First-principles data

crystal & symmetry & system & method & remark & work function φ [eV] & experimental value \\
\hline
monoclinic NbAsP & C2/m, monoclinic & (100) surface, film thickness 16.1 Å & DFT-PBE & - & 4.66 & - \\
orthorhombic CoVSi & Pnma, orthorhombic & (100) surface, film thickness 11.9 Å & DFT-PBE & - & 4.83 & - \\
Ta$_2$O$_5$ & - & (010)-oriented slab, about 13 Å thick, with selenium in place of the outermost oxygen & DFT-PBE & - & 4.33 & - \\
GaScO3 & P3m1 & sheet, 4 layers & r2SCAN+rVV10 & doubtful: the k-mesh, or the interpolation on it, may be too coarse & 4.08 & - \\
orthorhombic TiZr$_2$HfO$_8$ & Cmmm, orthorhombic & (010) surface, film thickness 3.4 Å & DFT-PBE & - & 5.61 & - \\
hexagonal Mo$_3$NaSe$_3$ & P6$_3$/m, hexagonal & (0001) surface, film thickness 11.2 Å & DFT-PBEsol & - & 4.58 & - \\
tetragonal MoGeSi & I4mm, tetragonal & (110) surface, film thickness 11.5 Å & PBEsol+SOC & - & 4.27 & - \\
Sn$_4$ZrHf$_3$Te$_{16}$ & - & ultrathin sheet & DFT (LDA) & - & 5.35 & - \\
tetragonal AlNiCoTi & P4mm, tetragonal & (110) surface, film thickness 8.3 Å & DFT (LDA) & - & 4.60 & - \\
tetragonal Ru$_5$NbTi$_4$ & P4/m, tetragonal & (101) surface, film thickness 5.6 Å & DFT-PBEsol & - & 3.87 & - \\
ε-InAu$_3$ & - & (100) surface, film thickness 9.4 Å & DFT-PBE & - & 4.78 & - \\
cubic Al & Fm-3m, cubic & (001) surface, film thickness 4.0 Å & SCAN & - & 4.43 & work function 4.41 eV (fcc, (001) face) \\
tetragonal AlNiAg & I4mm, tetragonal & (110) surface, film thickness 8.5 Å & DFT (r2SCAN) & - & 4.74 & - \\
fcc Ni & - & (111) surface, film thickness 12.2 Å & DFT-PBE & - & 5.06 & work function 5.3 eV ((111) face) \\
NbWTe4 & - & Sb substituting for Te (next to 1 Nb and 2 W) in a sheet, under +3% of biaxial strain in its plane, 1 in 24 & DFT-PBE & - & 4.95 & - \\
trigonal SnHf$_3$Se$_8$ & P-3m1, trigonal & ultrathin sheet, 2L & DFT (LDA) & - & 5.93 & - \\
rhombohedral ZnSiP$_2$ & R3m, rhombohedral & (11-20) surface, film thickness 5.7 Å & DFT-PBE & - & 5.47 & - \\
hexagonal TaSe$_2$ & P6$_3$/mmc, hexagonal & ultrathin sheet, 3L & DFT (r2SCAN) & - & 5.54 & TaSe2 (P63/mmc): work function 5.5 eV (film, 4 layers, in-situ ultraviolet photoemission) \\
rhombohedral Sn$_2$LiAs$_2$ & R-3m, rhombohedral & (11-20) surface, film thickness 8.0 Å & DFT (r2SCAN) & - & 4.13 & - \\
L12 FePd$_3$ & Pm-3m, cubic & (111) surface, film thickness 4.5 Å & DFT-PBE & - & 5.00 & - \\
hexagonal WZrN$_2$ & P-6m2, hexagonal & (11-20) surface, film thickness 7.3 Å & DFT-PBEsol & - & 2.90 & - \\
β-Pd$_3$Mg & Pm-3m, cubic & (111) surface, film thickness 6.8 Å & DFT (LDA) & - & 5.00 & - \\
cubic ThB$_{12}$ & Fm-3m, cubic & (001) surface, film thickness 3.8 Å & DFT (r2SCAN) & - & 4.98 & - \\
NaO2 & Pnnm & (010) surface, 11.1 Å film & DFT (r2SCAN) & - & 5.07 & - \\